PET-MAD-S 1.6 (machine-learned potential) predicts that Cr3Si-type Mo₃Sn (-0.8% biaxial strain in the (110) plane) has a lowest ω_opt(Γ) (< 0 if imaginary) of 107.7 cm⁻¹. GAM gives gallium mononitride (+3% biaxial strain in the (10-10) plane, other dimensions held) (remark: doubtful) a total (electronic + ionic) dielectric constant of 13.0. Experimentally, unstrained GaN (P63mc) has a static permittivity of 9 (300 K). LDA gives NbW₂B₆ (R3̄m, No. 166) a density of states N(E) averaged over approximately EF ± 0.4 eV of 0.355 states/eV per atom. LDA predicts that ScAs₃Se₂Te₄ (R3m, No. 160) (remark: doubtful: it includes the strain energy of another functional's geometry) has a formation energy of -0.38 eV per atom. PBEsol predicts that Sc₃GaO₆ (Cmc2₁, No. 36) (at 12 GPa) (remark: without LO-TO splitting) has a highest optical phonon frequency at Γ of 736 cm⁻¹. optB88-vdW gives Pd₅Sn (R32, No. 155) (on the lattice of Au5Sn) a calculated band gap of 0.00 eV. PBEsol+SOC gives MgGdPtGe₂ (I4̄m2, No. 119) a net magnetic moment μ of 1.38 μB/atom. PET-OMAD-S (machine-learned potential) gives CdZnSeTe (R3m) (+0.8% biaxial strain in the (10-10) plane) a strain energy Es of 0.856 meV atom⁻¹ and a mean in-plane normal stress in the tension-positive convention of 0.626 GPa. N12-SX predicts that In₄GaP₄Sb (Imm2, No. 44) (at 3 GPa) has a calculated band gap of 1.19 eV. HSE06 gives Ba₂IrO₄ (I4/mmm, No. 139) (-1.5% uniaxial strain along [110]) a lowest ω_opt(Γ) (< 0 if imaginary) of 91.63 cm⁻¹. HSE06 predicts that PtTe2 (P-3m1) has a lowest ω_opt(Γ) (< 0 if imaginary) of 116.9 cm⁻¹. LDA predicts that BaCdOSe (P6₃mc, No. 186) (+1.5% biaxial strain in the (0001) plane, other dimensions held) has a total (electronic + ionic) dielectric constant of 12.1. rev-vdW-DF2 predicts that Al₄Si₄As₃P (Cm, No. 8) (remark: doubtful: it includes the strain energy of another functional's geometry) has a ΔH_mix relative to AlSiP (P3m1) and AlSiAs (P3m1) of 1.325 meV atom⁻¹. PBEsol predicts that W5Mo3 (Im-3m) (on the lattice of Ta5Mo3) has an intrinsic resistivity at 300 K of 7.5 micro-ohm cm. WC gives ordered Ta₀.₅Nb₀.₅Pt₄ (P4/m, No. 83) (remark: doubtful: it includes the strain energy of another functional's geometry) a formation energy of -0.55 eV per atom. optB88-vdW predicts that stannite Cu₂HgSnS₄ (+0.75% biaxial strain in the (001) plane) has a calculated band gap of 0.00 eV. Experiment gives unstrained Cu2HgSnS4 (I-42m) a band gap of 0.9 eV (powder, diffuse reflectance).